DFT results

1. Zr₃GeO₈ [No. 121], -2% biaxial strain parallel to (110): PBEsol volume per atom 10.6 A^3/atom [experiment: unstrained Zr3GeO8 (I-42m): volume 10.91 Å³/atom (diffraction)]
2. MoZnCdMgO₆ [No. 146]: r²SCAN volume per atom 11.2 A^3/atom
3. Zn₃CuCa₂ [No. 166]: PBEsol volume per atom 18.4 A^3/atom
4. Ca₄Si₂SeS₇ [No. 6]: PET-OMat-S (machine-learned potential) volume per atom 23.7 A^3/atom
5. open-framework silicon (Si24), -1% biaxial strain parallel to (010): GFN1-xTB (tight binding) volume per atom 23.4 A^3/atom [experiment: unstrained Si (Fd-3m): volume 20.02 Å³/atom (diffraction)]
6. GaPd₂Mg [No. 123]: PET-OMat-S (machine-learned potential) volume per atom 15.4 A^3/atom
7. Ba₄SSe₃ [No. 123]: TM volume per atom 35.1 A^3/atom
8. Rb4TeSeS4 [Cm]: SCAN+rVV10 volume per atom 31.0 A^3/atom
9. HfAs [No. 129]: PET-MAD-S 1.6 (machine-learned potential) volume per atom 19.5 A^3/atom
10. ZnMgHg₄SeTe₅ [No. 8]: PBEsol volume per atom 32.0 A^3/atom
11. Li₃NbO₄ (lithium orthoniobate) [No. 44]: r²SCAN volume per atom 18.8 A^3/atom [experiment: Li3NbO4 (C2/m): volume 9.48 Å³/atom (300 K, diffraction)]
12. InGa6As5Sb2 [Imm2], at 1.5 GPa: PET-OMat-S (machine-learned potential) volume per atom 25.6 A^3/atom
13. InCu₄La [No. 216], -2% biaxial strain parallel to (001): r2SCAN+D3(BJ) volume per atom 16.0 A^3/atom
14. PtSnTiS₆ [No. 146], under 2 GPa pressure: rev-vdW-DF2 volume per atom 19.8 A^3/atom
15. Al₂CuRu [No. 67]: PET-OMat-S (machine-learned potential) volume per atom 13.5 A^3/atom
16. InAl3AsSb3 [Cm]: PET-OMat-S (machine-learned potential) volume per atom 29.8 A^3/atom